Simulation summary

As measured, Nb (Im-3m) has a bulk modulus of 169 GPa (bcc). When Nb [Im-3m] is calculated with WC, the bulk modulus K is 181 GPa.

When ordered Zn0.5Hg0.5S0.75Se0.25 [R3m] is calculated with MACE-MPA-0 (machine-learned potential), the bulk modulus K is 54 GPa.

We ran PET-MAD-S 1.6 (machine-learned potential) on ordered Ga0.8Al0.2As [I-4m2] and found that its bulk modulus K is 64 GPa.

In experiments on Fe (Im-3m), the bulk modulus is 173 GPa (single crystal, from single-crystal elastic constants). We ran PBE on bcc Fe [Im-3m] and found that its bulk modulus K is 197 GPa.